{"formula": "Se₆TiZr₂", "case": "two-dimensional structure", "xc": "r²SCAN", "calculated widest gap near the Fermi level [eV]": 0.515, "calculated gap between filled and empty levels [eV]": 0.515}
{"formula": "o-HfO₂", "sg": "Pca2₁", "case": "Y_Hf defect, x_Y = 12.5%", "measured": "undoped HfO2 (monoclinic, P21/c): band gap 5.7 eV", "xc": "r2SCAN+D3(BJ)", "calculated widest gap near the Fermi level [eV]": 4.805, "calculated gap between filled and empty levels [eV]": 0.000}
{"formula": "Cu₂Rb₂S₄Ti", "sg": "P4₂/mcm", "case": "Sb_Ti defect, on 1 of 4 sublattice sites", "measured": "undoped Cu2Rb2S4Ti (P42/mcm): band gap 2.19 eV (optical absorption)", "xc": "r²SCAN", "remark": "doubtful", "calculated widest gap near the Fermi level [eV]": 0.740}
{"formula": "Al₂CaS₄", "sg": "I422", "measured": "Al2CaS4 (Fddd): band gap 4.83 eV (single crystal, 13 K, optical absorption)", "xc": "HSE", "calculated widest gap near the Fermi level [eV]": 4.661, "calculated gap between filled and empty levels [eV]": 4.661}
{"formula": "ordered Mg₀.₅Cd₀.₂₅Zn₀.₂₅O", "sg": "Pm", "case": "Ag_Cd defect (site 1 of 2), on 1 of 4 sublattice sites", "xc": "HSE", "remark": "doubtful", "calculated widest gap near the Fermi level [eV]": 1.106}
{"formula": "BrMnS₂Sb", "sg": "C2/m", "case": "Cr_Mn defect (next to 4 Br and 2 S), x_Cr = 25%", "xc": "HSE", "remark": "doubtful", "calculated widest gap near the Fermi level [eV]": 1.653}
{"formula": "ordered Ba₀.₂₅Ca₀.₇₅Se", "sg": "P4/mmm", "xc": "HSE", "calculated widest gap near the Fermi level [eV]": 2.841, "calculated gap between filled and empty levels [eV]": 2.841}
{"formula": "Cd₅HgS₄Te₂", "sg": "P1", "xc": "HSE", "calculated widest gap near the Fermi level [eV]": 0.810, "calculated gap between filled and empty levels [eV]": 0.810}